First-principles data

With r²SCAN, we obtain for In4GeS3 in I4/mmm (+2% uniaxial strain along [100], other dimensions held) (remark: without LO-TO splitting) a highest zone-center phonon frequency of 210 cm-1.
With PBEsol, we obtain for NiAuIn₄ in P4/mmm (remark: without LO-TO splitting) a highest zone-center phonon frequency of 187 cm-1.
Calculations on Lu₆N₃S₂O in C2/m with r²SCAN yield a volume of 15.1 Å³/atom.
Calculations on CdSn₃O₄ in Pmm2 with HSE06 yield a calculated band gap of 0.00 eV.
With LDA, we obtain for Ce₂O₂Te in P3̄m1 (remark: doubtful: it includes the strain energy of another functional's geometry) a formation energy of -2.92 eV/atom.
Calculations on GaPSe₄ in P4̄2c with PET-OMat-S+D3(BJ) (machine-learned potential) (remark: doubtful: it relaxed to a cell whose proportions differ from the given one's by over 8%) yield a lowest optical phonon at the zone centre (negative if imaginary) of 55.51 cm⁻¹.
With PET-OMAD-S (machine-learned potential), we obtain for Al₃GaP₂As₂ in Amm2 (uniaxially strained by +1.6% along [100]) an energy relative to the unstrained cell of 1.776 meV/atom and a uniaxial stress, positive in tension of 1.636 GPa.
With r²SCAN, we obtain for TiCu4 in I4/m a volume of 12.3 Å³/atom.
Calculations on MgHg5SSe5 in Cm with HSE06 yield a calculated band gap of 0.58 eV.
With HISS, we obtain for LaSc₂NSe₂ in P3̄m1 a density of states within about 0.2 eV of the Fermi level of 0.292 states/eV per atom.
With PBEsol, we obtain for YLu3Zr2P6 in Amm2 (remark: without LO-TO splitting) a highest zone-center phonon frequency of 351 cm-1.
With r²SCAN, we obtain for CsCu3Se2 in P-3m1 (remark: without LO-TO splitting) a highest zone-center phonon frequency of 335 cm-1.
Calculations on ScAg5 in F-43m with PBEsol (remark: without LO-TO splitting) yield a highest zone-center phonon frequency of 289 cm-1.
As measured, SrAs3 (C2/m) has a = 9.61 Å (quoted crystal data, on the paper's own axes). With r²SCAN, we obtain for SrAs₃ in C2/m a density of 5.087 g/cm³, a mean distance to the nearest neighbour of 2.619 Å, a lattice constant a of 9.655 Å, a lattice constant b of 7.721 Å, a lattice constant c of 5.936 Å and a β of the conventional cell of 112.8 °.
Calculations on ordered W₀.₅Mo₀.₅Ru in P4/mmm with HSE06 yield a formation energy of 0.09 eV/atom.
With PBEsol, we obtain for Si3Ge3N8 in R-3m a hole mass (harmonic mean over directions) of 0.638 m_e, a shear modulus (Hill average) of 209.2 GPa, a Young's modulus (Hill average) of 499.7 GPa, an elastic constant C11 of 592.5 GPa and an elastic constant C12 of 136.5 GPa.
Calculations on Fr3CsBr4Cl4 in Amm2 with PBEsol yield a volume of 41.4 Å³/atom.
With LDA, we obtain for Pb₄SSe₂Te in R3m a volume of 27.6 Å³/atom.
Calculations on Ta₂NbMo₃ in R3̄m with PBEsol yield a density of states within about 0.2 eV of the Fermi level of 0.745 states/eV per atom, a shear modulus (Hill average) of 71.54 GPa, a Young's modulus (Hill average) of 194.8 GPa, an elastic constant C11 of 342.0 GPa, an elastic constant C12 of 197.9 GPa and an elastic constant C13 of 175.0 GPa.
Calculations on IBrCl₂ in P1̄ with r²SCAN+D3(BJ) yield a hole mass (harmonic mean over directions) of 2.188 m_e.
With mBJ, we obtain for 2H-CuAlO₂ ((101̄0) biaxial strain, ε∥ = +1.6%, ε⊥ = 0) a calculated band gap of 2.00 eV.
With PET-MAD-S 1.6 (machine-learned potential), we obtain for RuPtAl2 in P4/mmm a lowest optical phonon at the zone centre (negative if imaginary) of 139.1 cm⁻¹.
Calculations on Mg₃ZnSeTe₃ in Cm with GLLB-SC yield a calculated band gap of 2.99 eV.
Calculations on Zn₅HgS₂Te₄ in P3m1 with OFR2 (remark: doubtful: it includes the strain energy of another functional's geometry) yield a formation energy of -0.48 eV/atom.